How well do first-principles methods describe C4H8AgNO3S2 (P21/c)?

### Volume
| source | value | notes |
|---|---|---|
| expt. | 11.59 Å³/atom | 296 K, diffraction |
| r2SCAN+rVV10 | 10.86 Å³/atom | calculated |